We ran r2SCANh on Rb4WO5 in I4 and found that its theoretical smallest valence-to-conduction band separation at the same k-point is 4.33 eV, its bandgap calculated with spin–orbit coupling (SOC) is 4.33 eV, its D_calc is 5.03 g/cc and its ΔE vs. competing phases is 22 meV atom⁻¹.

We ran HSEsol on Li₃NbS₃Se in I4̄3m and found that its theoretical smallest valence-to-conduction band separation at the same k-point is 1.88 eV, its D_calc is 3.48 g/cc and its ΔE vs. competing phases is 57 meV atom⁻¹.

When MgCd2S3 in Imm2 is calculated with r2SCAN+rVV10, the theoretical smallest valence-to-conduction band separation at the same k-point is 2.22 eV.

When AuTeCl7 in P-1 is calculated with HSE06, the theoretical smallest valence-to-conduction band separation at the same k-point is 2.90 eV.

When BaLa₂S₆ in Pmn2₁ is calculated with HSE06, the theoretical smallest valence-to-conduction band separation at the same k-point is 2.10 eV.

When NaSnN in P63mc is calculated with HSE06, the theoretical smallest valence-to-conduction band separation at the same k-point is 2.24 eV.

When K₂S₁₁Si₅ in P1 is calculated with r2SCAN+rVV10, the theoretical smallest valence-to-conduction band separation at the same k-point is 2.80 eV.

We ran PBE on Cl₃Lu₂N in C2/c and found that its theoretical smallest valence-to-conduction band separation at the same k-point is 3.61 eV.

We ran r2SCAN+rVV10 on AsH₃O₄ in P1 (spin-paired calculation) and found that its theoretical smallest valence-to-conduction band separation at the same k-point is 4.31 eV.

When Ba₃I₃Sb in Pm3̄m is calculated with HSE06, the theoretical smallest valence-to-conduction band separation at the same k-point is 1.39 eV.

We ran PBE on AgHgO₄V in C2 and found that its theoretical smallest valence-to-conduction band separation at the same k-point is 1.69 eV.

We ran HSE06 on H₂NiO₂ in Pmn2₁ and found that its theoretical smallest valence-to-conduction band separation at the same k-point is 4.78 eV and its D_calc is 4.11 g/cc. Experiment gives H2NiO2 (P-3m1) a band gap of 3.5 eV (powder, UV-Vis diffuse reflectance edge). Experiment gives H2NiO2 (β, P-3m1) a density of 3850 kg/m³.

We ran PBE on Cs₃SnTe in P6₃/mmc and found that its theoretical smallest valence-to-conduction band separation at the same k-point is 0.88 eV.

We ran HSE06 on F₃NaSn in R3̄ and found that its theoretical smallest valence-to-conduction band separation at the same k-point is 5.00 eV.

We ran HSE06 on LaLiO₄Si in I4̄ and found that its theoretical smallest valence-to-conduction band separation at the same k-point is 6.85 eV, its D_calc is 4.58 g/cc and its ΔE vs. competing phases is 41 meV atom⁻¹.

We ran r2SCAN+U on Ba₂F₁₅Ni₃ in P1 and found that its theoretical smallest valence-to-conduction band separation at the same k-point is 0.77 eV.